First-principles data

ordered Mg0.5Zn0.5O (R3m, rhombohedral) | PET-OMAD-S (machine-learned potential) | C44: 35.97 GPa
AlGaInN3 (P3m1, trigonal) | MACE-MPA-0 (machine-learned potential) | average volume per atom: 12.6 Å³/atom
In (Im-3m) | DFT (LDA) | average volume per atom: 24.8 Å³/atom; vs measured: In (I4/mmm): volume = 26.02 Å³/atom (diffraction)
FeMnPt2 (I-4m2, tetragonal) | PET-OMat-S (machine-learned potential) (remark: not the ground state) | average volume per atom: 13.1 Å³/atom
HfO9Pb3Ti2 (Pm, monoclinic) | DFT (LDA) (remark: doubtful: it includes the strain energy of another functional's geometry) | E_form: -2.68 eV atom⁻¹
O8ScTa2Y (P2, monoclinic) | DFT-PBE | average volume per atom: 12.4 Å³/atom
Al3FeLa4O12 (Im-3m, cubic) | DFT-r2SCAN | average volume per atom: 10.9 Å³/atom
As7NdNi12Pr (P-6, hexagonal) | DFT-PBE | average volume per atom: 14.2 Å³/atom
ordered Cd0.5Hg0.5Se0.5Te0.5 (R3m, rhombohedral), biaxial ε∥ = +2%, (0001) plane | PET-MAD-S 1.6 (machine-learned potential) | total energy per atom referenced to zero strain: 5.455 meV per atom | mean in-plane stress (negative in compression): 1.387 GPa
CoNiF4 (Cmmm), +1.2% biaxial strain in the (001) plane | DFT-PBEsol | net magnetization: 0.17 μB per atom
NbO6RuSr2 (I4/m, tetragonal), biaxial ε∥ = +2.25%, (001) plane | DFT-PBE | a-axis lattice constant: 5.773 Å | c lattice constant: 7.932 Å | calculated density: 5.844 g/cm3 | average nearest-neighbor distance: 2.146 Å | shortest Ru–X distance (X in the first shell): 1.999 Å | longest Ru bond length in the first coordination shell: 2.071 Å
CCr2Fe2 (P4/mmm, tetragonal), -2% axial strain in the [001] direction | LAK (remark: doubtful: the average over energy may be far from the value at the Fermi level itself, and can even change the other way) | mean density of states in a window of roughly ±0.2 eV centred on EF: 0.776 states/eV per atom
CaO3Zn2 (P3m1, trigonal) | DFT-PBE | calculated direct band gap: 1.144 eV
ordered W0.5Mo0.5Te2, freestanding sheet | HSE06@PBE | calculated direct band gap: 1.690 eV
InNi2Sb (Pmn21, orthorhombic), -0.75% axial strain in the [010] direction | DFT-PBE | longest Ni bond length in the first coordination shell: 2.925 Å
GeO7Sc2Ti (Cm, monoclinic) | MACE-MPA-0 (machine-learned potential) | K0: 137 GPa